First-principles data

* SmPtGa in Pnma: PBEsol logarithmic mean energy of the phonons that couple 9.5 meV, London penetration depth without defects 63 nm, coherence length without defects 514 nm, product of λ and the phonons' mean square energy 73 meV²
* Nd3AuO in Cmcm: HSE06 (remark: 4f levels left out) theoretical band gap 0.00 eV
* YBi3S6 (21-34) in R-3: r²SCAN+rVV10 surface energy 0.46 J/m2
* Zn5Te4Se in P3m1: r2SCAN volume 27.4 Å³/atom
* V3Al2C in P4132: r2SCAN bulk modulus 200 GPa
* La(CN2)Br in P21/m: Boltzmann equation in r²SCAN share of the lattice thermal conductivity that is tunnelling between modes at 300 K by the Boltzmann equation in r2SCAN 4.51 %, ratio of the best direction's lattice thermal conductivity to the worst's at 300 K by the Boltzmann equation in r2SCAN 1.45, lattice thermal conductivity in its worst direction at 300 K by the Boltzmann equation in r2SCAN 2.99 W/(m K), mean width of the phonons, as a share of their frequency, at 300 K by the Boltzmann equation in r2SCAN 1.77 %, mean lattice thermal conductivity at 300 K by the Boltzmann equation in r2SCAN 3.77 W/(m K)
* Sr2Rh7P6 in P-421m: r2SCAN volume 16.9 Å³/atom; vs lab value: volume 16.77 Å³/atom (diffraction)
* Zr5NbC6 in C2/m: r2SCAN formation energy -0.95 eV/atom
* ZrSeS in P3m1: r²SCAN+D4 shear modulus 22 GPa, Young's modulus 54 GPa
* Zn4V2O9 in P21: r²SCAN, of the electrons alone, at long wavelengths birefringence 0.048, refractive index 2.066
* CaMgS2 in R-3m: r²SCAN+rVV10 shear modulus 47 GPa, Young's modulus 115 GPa
* rocksalt manganese(II) oxide: Boltzmann equation in r²SCAN+U share of the lattice thermal conductivity that is tunnelling between modes at 300 K by the Boltzmann equation in r2SCAN+U 2.00 %, mean width of the phonons, as a share of their frequency, in r2SCAN+U at 300 K 4.2 %